Benchmark for ceria (CeO2) (Fm-3m)

C12: calculated: PBE0 112 GPa; HSE06+D3 120 GPa; r2SCAN meta-GGA 105.5 GPa; rev-vdW-DF2 96.3 GPa; rVV10 97.6 GPa; DFT-LDA 121.4 GPa; vdW-DF-cx 107 GPa; revTPSS 104 GPa; SevenNet-l3i5 (machine-learned potential) 98.55 GPa; GGA-PBE 95.58 GPa; GGA-PBEsol 110.1 GPa; HSE06 hybrid DFT 111 GPa; r2SCAN+D4 107 GPa; revPBE 86.4 GPa | lab: 105 GPa (Brillouin scattering)
TO phonon: calculated: BLYP 241 cm⁻¹; GGA-PBEsol 276 cm⁻¹; rVV10 265 cm⁻¹; optB88-vdW 270 cm⁻¹; B3LYP 254 cm⁻¹; HSE06 hybrid DFT 266 cm⁻¹; PBE0 266 cm⁻¹; r2SCAN meta-GGA 267 cm⁻¹; vdW-DF3-opt2 276 cm⁻¹; revPBE 240 cm⁻¹; r2SCANh 269 cm⁻¹; DFT-LDA 293 cm⁻¹; optB86b-vdW 275 cm⁻¹; GGA-PBE 254 cm⁻¹ | lab: 274 cm⁻¹ (fluorite)
Longitudinal speed of sound: calculated: r2SCAN, from the elastic constants 6.45 km/s; HSE06 hybrid DFT 6.621 km/s; PET-OMat-S (machine-learned potential) 6.187 km/s; GGA-PBE 6.111 km/s; rev-vdW-DF2 6.078 km/s; vdW-DF-cx+U 6.591 km/s; DFT-LDA 6.599 km/s; r2SCAN+rVV10 6.522 km/s; SevenNet-l3i5 (machine-learned potential) 6.097 km/s; r2SCAN meta-GGA 6.451 km/s; rVV10+U 6.41 km/s; GGA-PBEsol 6.426 km/s | lab: 6.357 km/s (cubic fluorite, ceramic, ultrasonic time of flight in Paris-Edinburgh press)